Computed values

tetragonal ZrSiO4 (I4_1/amd, no. 141), -1% biaxial strain in the (110) plane by HSEsol -> computed band gap Eg 6.46 eV; vs measured: unstrained ZrSiO4 (body-centred tetragonal, I41/amd): band gap = 6.5 eV (approximate experimental value)
monoclinic C3H6N2S (P2_1/c, no. 14), at 2 GPa by HSE06+D3(BJ) (remark: doubtful: the cell isn't fully relaxed) -> V/N 8.4 Å³ per atom; vs measured: C3H6N2S (P21/c) at ambient pressure: volume = 9.55 Å³/atom (120 K, diffraction)
cubic NiTa7 (Im-3m, no. 229) by DFT-LDA -> V/N 16.3 Å³ per atom
NaBaAgSnS4 (I-4) by SCAN+rVV10 -> electron effective mass m* 0.33 m_e
GaAsO3 (R3m) by MACE-MPA-0 (machine-learned potential) -> lowest optical phonon frequency at Γ (imaginary shown as negative) 180.1 1/cm
InAl5P3Sb3 (P3m1) by HSE -> computed band gap Eg 0.29 eV
monoclinic ZnCdGeO4 (P2/m, no. 10) by GGA-PBEsol -> formation enthalpy -1.48 eV per atom
ZrPdSi3 (P2/m) by r²SCAN -> ρ_calc 5.665 g/cm^3, mean nearest-neighbour (NN) spacing 2.420 angstrom, cell parameter a 4.104 angstrom, unit cell dimension b 3.806 angstrom, c-axis length 10.74 angstrom, β (conventional cell) 99.95 °
triclinic AuKSe2O8 (P-1, no. 2) by GGA-PBEsol (remark: doubtful) -> electron effective mass m* 4.35 m_e
hexagonal LiO (P6_3/mmc, no. 194), -1.5% biaxial strain in the (10-10) plane by GGA-PBEsol (remark: doubtful) -> harmonic mean of the directional hole effective masses 2.154 m_e
tetragonal AlTlAgLiS4 (I-4, no. 82) by HSE -> computed band gap Eg 2.27 eV
rhombohedral AlGa3BN5 (R3m, no. 160) by PET-OMat-S (machine-learned potential) (remark: doubtful: the cell is unstable against strain in DFT) -> elastic constant C11 219.7 GPa, elastic constant C12 236.7 GPa, elastic constant C13 86.01 GPa, elastic constant C33 461.1 GPa, elastic constant C44 91.31 GPa
monoclinic MoVZr3C5 (Cm, no. 8) by r²SCAN -> ρ_calc 6.859 g/cm^3, mean nearest-neighbour (NN) spacing 2.194 angstrom, cell parameter a 10.10 angstrom, unit cell dimension b 4.555 angstrom, c-axis length 7.142 angstrom, β (conventional cell) 134.9 °
T′-CuLa2O4 (I4/mmm, no. 139) by GGA-PBEsol -> electronic DOS in a window of about ±0.2 eV centered on the Fermi energy 0.119 states/eV per atom
rhombohedral Sn2InCuO6 (R3, no. 146), +1% uniaxial strain along [11-20] by GGA-PBEsol -> strain energy Es 0.669 meV per atom, uniaxial stress σ (positive in tension) 1.833 GPa
tetragonal PtPdSi2 (P4mm, no. 99) by MACE-MPA-0 (machine-learned potential) -> V/N 14.3 Å³ per atom